Calculated properties

C15 ZrV2 (space group Fd-3m), +1.2% biaxial strain in the (001) plane | MACE-MPA-0 (machine-learned potential) (remark: without LO-TO splitting) | highest optical phonon frequency at Γ: 143 cm^-1
NaZnO4 (space group P2/m, No. 10), +1.5% uniaxial strain along [010], other dimensions held | PBEsol | DOS within ~0.2 eV of EF: 0.773 states/eV per atom | strain energy per atom: 0.734 meV per atom | uniaxial normal stress (compression negative): 1.712 GPa
CuAu3 (space group Pm-3m, No. 221) | RPBE | longitudinal sound velocity vl (polycrystalline): 3.137 km s⁻¹ | isotropic aggregate VS: 1.300 km s⁻¹ | elastic Debye temperature θD: 169.1 K
Mg2ZnO3 (space group P-3m1, No. 164), -0.8% uniaxial strain along [0001] | r2SCAN+D4 | low-frequency dielectric constant: 13.0
ScCu2InO4 (space group P-3m1), +2% uniaxial strain along [1-100], other dimensions held | PBE | average nearest-neighbour interatomic distance: 1.934 Å | shortest Sc–X distance (X in the first shell): 2.160 Å | d_max from Sc to its first coordination shell: 2.182 Å
AlB2N3 (space group P6_3mc, No. 186), -0.5% biaxial strain in the (0001) plane | PET-MAD-S 1.6 (machine-learned potential) | strain energy per atom: 0.841 meV per atom | mean biaxial stress (tension positive): -3.674 GPa
Ba2SrZr3O9 (space group Cmmm, No. 65) | PBEsol | density: 5.992 g cm⁻³ | average nearest-neighbour interatomic distance: 2.245 Å | unit cell dimension a: 5.888 Å | unit-cell edge length b: 17.64 Å | lattice constant c: 4.161 Å | mean bond length between the Zr site and its 6 nearest neighbours: 2.081 Å
HfSnO4 (space group Cmmm, No. 65), +1.2% uniaxial strain along [001] | PET-MAD-S 1.6+D3(BJ) (machine-learned potential) | strain energy per atom: 1.811 meV per atom | uniaxial normal stress (compression negative): 3.984 GPa
InSbS2 (space group R-3m, No. 166) | RPBE (remark: doubtful: it includes the strain energy of another functional's geometry) | E_f: -0.17 eV atom⁻¹
ZrWGe (space group Ima2, No. 46) | RPBE | DOS within ~0.2 eV of EF: 0.600 states/eV per atom
TaNbC2 (space group P-6), -2.4% biaxial strain in the (0001) plane | CHGNet 0.3.0 (machine-learned potential) | strain energy per atom: 19.85 meV per atom | mean biaxial stress (tension positive): -10.22 GPa
BN, isolated sheet, +2% biaxial strain in its plane | PBE | ionization energy: 5.90 eV
Hf3TiO8 (space group I-42m, No. 121), -2.4% uniaxial strain along [110] | r2SCAN | volume: 10.8 Å^3/atom
Sn2GeSe6, isolated sheet, +3% biaxial strain in its plane | HSE06@PBE | calculated minimum vertical band gap: 1.478 eV
Pb2ZrTiO6 (space group P4/mmm, No. 123) | PBEsol | calculated minimum vertical band gap: 2.160 eV
MgZn3O4 (space group Cm, No. 8), +4.5% biaxial strain in the (001) plane, other dimensions held | PBEsol | average electron effective mass: 0.17 m_0
BaHF (space group F-43m) | PBE (remark: doubtful; without LO-TO splitting) | highest optical phonon frequency at Γ: 655 cm^-1
BaCaTi2O6 (space group Amm2, No. 38) | r2SCAN | unit cell dimension a: 7.797 Å | unit-cell edge length b: 5.580 Å | lattice constant c: 5.634 Å | density: 5.002 g cm⁻³ | average nearest-neighbour interatomic distance: 2.023 Å
In2O3 (space group P-3m1, No. 164) | GW (G0W0@PBE) | calculated energy gap: 1.06 eV [observed: In2O3 (cubic, Ia-3): band gap = 2.8 eV]
SnGeSe2, isolated sheet | PBE (remark: doubtful: the k-points may have missed a band edge, or a crossing of bands) | ionization energy: 4.77 eV
AlIn3N2As2 (space group Pm, No. 6), -2.25% uniaxial strain along [100] | PBE+D3(BJ) | DOS within ~0.2 eV of EF: 0.138 states/eV per atom | strain energy per atom: 1.129 meV per atom | uniaxial normal stress (compression negative): -0.781 GPa
cubic PbTiO3 (space group Pm-3m, No. 221) | PBE+U | bulk elastic modulus: 172 GPa [observed: PbTiO3 (tetragonal perovskite, P4mm): bulk modulus = 85.7 GPa (X-ray diffraction)]
V2WTiO8 (space group Pm, No. 6) | MACE-MPA-0 (machine-learned potential) | volume: 11.2 Å^3/atom
WC-type TaC | SevenNet-0 (machine-learned potential) | bulk elastic modulus: 278 GPa [observed: TaC (Fm-3m): bulk modulus = 344 GPa (room-temperature experiment of Brown et al. 1966)]
WSi2 (space group Fm-3m, No. 225) | PBE | DOS within ~0.2 eV of EF: 0.840 states/eV per atom | energy per atom referenced to the MoSi2-type structure: 863.4 meV per atom
TiHf2NbSi4 (space group Pmmm, No. 47) | PET-OMat-S (machine-learned potential) | modulus of rigidity (Hill average): 46.48 GPa | polycrystalline Young's modulus (Hill): 124.8 GPa | Voigt-Reuss-Hill Poisson ratio ν_VRH: 0.343 | longitudinal sound velocity vl (polycrystalline): 5.042 km s⁻¹ | isotropic aggregate VS: 2.466 km s⁻¹ | elastic Debye temperature θD: 323.5 K
calcite-type MgCO3, +3% biaxial strain in the (11-20) plane | r2SCAN+rVV10 | calculated energy gap: 5.49 eV
Gd3In2As4 (space group Pnnm) | PBE+U | volume: 27.2 Å^3/atom
Pb3C2Ge (space group P3m1, No. 156), at 1 GPa | PBEsol | DOS within ~0.4 eV of EF: 0.243 states/eV per atom
alpha-CsPbI3 (space group Pm-3m) | GW (G0W0@LDA) | calculated energy gap: 2.00 eV
Ga2AlAs3 (space group Imm2, No. 44), -2% biaxial strain in the (001) plane | LDA | lowest zone-center optical phonon frequency (negative if imaginary): 72.90 cm^-1
Pt2S2SeTe (space group Pm, No. 6) | vdW-DF | DOS within ~0.4 eV of EF: 0.363 states/eV per atom